How well do first-principles methods describe TlCu(SeO4)(OH) (P21/m)?

Volume
- calculated, r2SCAN+U: 13.71 Å³/atom
- calculated, r²SCAN: 13.73 Å³/atom
- calculated, r2SCAN+rVV10: 13.24 Å³/atom
- lab: 13.69 Å³/atom (diffraction)